First-principles data

At the HSE06 hybrid DFT level, tetragonal CuAlS2 (space group P42/m, No. 84) shows a theoretical band gap of 4.36 eV. As measured, CuAlS2 (I-42d) has a band gap of 3.49 eV (300 K, optical).
At the HSE06 hybrid DFT level, tetragonal Sr2Pd3CuBi4 (space group P-4m2, No. 115) shows an average volume per atom of 25.3 Å3/atom.
At the MACE-MPA-0 (machine-learned potential) level, Ta3W3Ru2 (space group Immm) shows a shear modulus (VRH average) of 93.49 GPa, an aggregate Young's modulus Y (VRH) of 252.5 GPa, a Poisson's ratio from the Hill-averaged bulk and shear moduli of 0.350, a longitudinal acoustic velocity (polycrystalline average) of 4.943 km s⁻¹, a transverse acoustic velocity v_T in polycrystalline form of 2.372 km s⁻¹ and a Debye temperature from elastic constants of 313.9 K.
According to r2SCAN meta-GGA, tetragonal BaMn2PSb (space group I4mm, No. 107) (no spin) (remark: doubtful: it includes the strain energy of another functional's geometry) has a ΔE vs. FM start of 629.3 meV per Mn atom.
At the r2SCAN meta-GGA level, Ta4SeS11 (space group Pm) (+2% biaxial strain in the (010) plane) shows a density of states within about 0.4 eV of the Fermi energy of 0.177 states/eV per atom.
At the HSE06 hybrid DFT level, orthorhombic TiAg (space group Imma, No. 74) shows a theoretical band gap of 0.00 eV.
According to rVV10, C5H13O3P (space group P21/c) has a theoretical direct gap E_g,dir of 4.599 eV.
According to SevenNet-l3i5 (machine-learned potential), HfNi4S4 (space group I-42m) has a bulk modulus B of 95 GPa.
According to SCAN, rhombohedral ScInSe2 (space group R3m, No. 160) has a theoretical direct gap E_g,dir of 1.271 eV.
At the r2SCAN meta-GGA level, cubic Y3InN (space group Pm-3m, No. 221) (remark: doubtful: two programs disagree under PBEsol) shows an average nearest-neighbor distance ⟨d_NN⟩ of 2.604 angstrom and an avg. NN distance at the In site (12 neighbors) of 3.401 angstrom.
According to GGA-PBEsol, tetragonal FePd6Sb (space group P4/mmm, No. 123) (+1.5% biaxial strain in the (001) plane) has a lattice parameter along the a axis of 3.983 angstrom, a lattice constant c of 7.646 angstrom, a crystallographic density D_x of 11.18 g/cc, an average nearest-neighbor distance ⟨d_NN⟩ of 2.730 angstrom, a d_min(Fe–first shell) of 2.702 angstrom and a longest Fe bond length in the first coordination shell of 2.816 angstrom.
According to r2SCAN meta-GGA, tetragonal LaCr12 (space group I4/mmm, No. 139) (remark: doubtful: a missing or small moment may come from starting with too little spin, or none) has a formation energy of 0.56 eV/atom.
According to HSE06 hybrid DFT, monoclinic Ti2Nb4Ni9 (space group C2/m, No. 12) has a theoretical band gap of 0.00 eV.
According to r2SCAN meta-GGA, TiCu2Al (space group Fm-3m) has a lattice parameter along the a axis of 5.980 angstrom, a crystallographic density D_x of 6.271 g/cc and an average nearest-neighbor distance ⟨d_NN⟩ of 2.590 angstrom. Experiment gives it a = 6.024 Å (diffraction).
According to HSE06 hybrid DFT, WNiP (space group P-62m) (-3.6% uniaxial strain along [0001]) has a density of states within about 0.2 eV of the Fermi energy of 0.537 states/eV per atom.
According to SevenNet-0 (machine-learned potential), Ge7C (space group Pm) (remark: doubtful: it relaxed to a cell whose proportions differ from the given one's by over 8%) has a bulk modulus B of 57 GPa.
According to HSE06 hybrid DFT, cubic PtLi7 (space group Fm-3m, No. 225) (+2% biaxial strain in the (001) plane) (remark: doubtful: the k-mesh, or the interpolation on it, may be too coarse) has a density of states within about 0.2 eV of the Fermi energy of 0.253 states/eV per atom.
At the r2SCAN meta-GGA level, rhombohedral Ga2AlB2N5 (space group R3m, No. 160) shows an average volume per atom of 9.0 Å3/atom.
At the GGA-PBEsol level, 1T-PdSe2 (space group P-3m1) (+2% uniaxial strain along [1-100]) shows an average volume per atom of 19.3 Å3/atom. Measurements on unstrained PdSe2 (Pbca) find a volume of 21.20 Å³/atom (diffraction).
According to GGA-PBEsol, MgV2O5 (space group Cmcm) (+2.4% uniaxial strain along [001]) has a magnetic moment per atom of 0.25 μB per atom.
At the GGA-PBEsol level, monoclinic Pt2Cu4Al (space group C2/m, No. 12) shows a formation energy of -0.30 eV/atom.
At the r2SCAN meta-GGA level, trigonal BaSrZn2Sn2 (space group P-3m1, No. 164) (-2.4% biaxial strain in the (0001) plane, other dimensions held) shows an average nearest-neighbor distance ⟨d_NN⟩ of 2.927 angstrom, a d_min(Zn–first shell) of 2.624 angstrom and a longest Zn bond length in the first coordination shell of 2.624 angstrom.
At the optB88-vdW level, orthorhombic WPtGe (space group Pnma, No. 62) shows a density of states within about 0.4 eV of the Fermi energy of 0.630 states/eV per atom.
According to GGA-PBEsol, NdPt2SiGe (space group I4mm) (+3.6% shear strain between [001] and [100]) has an average nearest-neighbor distance ⟨d_NN⟩ of 2.568 angstrom, a d_min(Si–first shell) of 2.418 angstrom and a longest Si bond length in the first coordination shell of 2.434 angstrom.